DFT results

When ordered Ge0.5Si0.5O2 (P21/c) is calculated with GGA-PBEsol, the a-axis lattice constant is 5.119 Å, the unit-cell parameter b is 4.318 Å, the lattice constant c is 5.118 Å, the D_calc is 5.291 g/cm3, the mean distance to the closest neighbouring atom is 1.788 Å and the conventional-cell β is 113.9 deg.
When AsHMg2 (P4/mmm) is calculated with GGA-PBEsol, the a-axis lattice constant is 4.216 Å and the lattice constant c is 3.620 Å.
When gallium-site silicon (Si_Ga) in ordered Al1.5Ga0.5O3 (R3) (1 in 4) is calculated with GGA-PBEsol, the a-axis lattice constant is 4.840 Å, the lattice constant c is 13.13 Å, the ⟨d⟩ from the doped site to its 6 NNs is 1.847 Å and the ΔV_atom/V_atom is 0.418 %.
When AsCd2Cl (P3m1) is calculated with GGA-PBE, the a-axis lattice constant is 4.494 Å, the lattice constant c is 7.053 Å, the D_calc is 4.512 g/cm3, the mean distance to the closest neighbouring atom is 2.642 Å and the minimum nearest-neighbour distance is 2.565 Å.
We ran r2SCAN+D3(BJ) on hafnium-site vanadium (next to 4 S and 2 Se) in Hf3S5Se3Zr (Cm) (1 in 6) and found that its a-axis lattice constant is 24.84 Å, its unit-cell parameter b is 3.646 Å, its lattice constant c is 6.324 Å, its ⟨d⟩ from the doped site to its 6 NNs is 2.488 Å and its ΔV_atom/V_atom is -2.164 %.
When the cobalt nickel silicide CoNiSi4 (P4/nmm) is calculated with GGA-PBEsol, the a-axis lattice constant is 3.774 Å and the lattice constant c is 10.66 Å.
When Pb2S2SnTe (P3m1) is calculated with GGA-PBE, the a-axis lattice constant is 4.334 Å, the lattice constant c is 10.63 Å, the D_calc is 6.960 g/cm3, the mean distance to the closest neighbouring atom is 3.003 Å and the minimum nearest-neighbour distance is 2.969 Å.
Measurements on PtSi (Pnma) find a = 5.595, b = 3.603, c = 5.932 Å (diffraction, on the paper's own axes) and a density of 12.4 g/cm³ (MnP type). We ran GGA-PBE on orthorhombic PtSi (Pnma) and found that its a-axis lattice constant is 5.655 Å, its unit-cell parameter b is 3.628 Å, its lattice constant c is 5.992 Å, its D_calc is 12.06 g/cm3, its mean distance to the closest neighbouring atom is 2.438 Å and its minimum nearest-neighbour distance is 2.438 Å.
In experiments on MnPd (Pm-3m), a = 3.16 Å (β, CsCl type, approximate). When CsCl-type MnPd is calculated with r²SCAN, the a-axis lattice constant is 3.110 Å.
In experiments on YNbO4 (C2/c), the density is 5.52 g/cm³. We ran GGA-PBE on yttrium niobate (Cmmm) and found that its a-axis lattice constant is 6.931 Å, its unit-cell parameter b is 7.163 Å, its lattice constant c is 3.236 Å, its D_calc is 5.081 g/cm3, its mean distance to the closest neighbouring atom is 2.030 Å and its Nb–neighbour distance averaged over the 6 closest atoms is 2.022 Å.
We ran r²SCAN on Cd2S4SeZn3 (R3m) and found that its a-axis lattice constant is 3.973 Å and its lattice constant c is 49.26 Å.
We ran GGA-PBEsol on Ba substituting for Cs in CsKSBr3I3 (R3m) (1 in 4) and found that its a-axis lattice constant is 7.554 Å, its lattice constant c is 18.60 Å, its ⟨d⟩ from the doped site to its 12 NNs is 3.648 Å and its ΔV_atom/V_atom is -3.312 %.
When AsGaInSb (R3m) is calculated with GGA-PBEsol, the a-axis lattice constant is 4.316 Å, the lattice constant c is 21.16 Å, the D_calc is 5.564 g/cm3, the mean distance to the closest neighbouring atom is 2.549 Å and the Sb–neighbour distance averaged over the 4 closest atoms is 2.691 Å.
When BiGaO3 (R3c) is calculated with GGA-PBE, the a-axis lattice constant is 5.595 Å, the lattice constant c is 13.96 Å, the D_calc is 8.602 g/cm3, the mean distance to the closest neighbouring atom is 2.032 Å and the Bi–neighbour distance averaged over the 6 closest atoms is 2.413 Å.
When C2NNbW2 (P3m1) is calculated with DFT-LDA, the a-axis lattice constant is 2.902 Å and the lattice constant c is 8.502 Å.
We ran GGA-PBEsol on phosphorus-site carbon (C_P) in barium manganese phosphide BaMn2P2 (I4/mmm) (1 in 10) and found that its a-axis lattice constant is 3.748 Å, its lattice constant c is 12.42 Å, its ⟨d⟩ from the doped site to its 4 NNs is 1.905 Å and its ΔV_atom/V_atom is -1.595 %.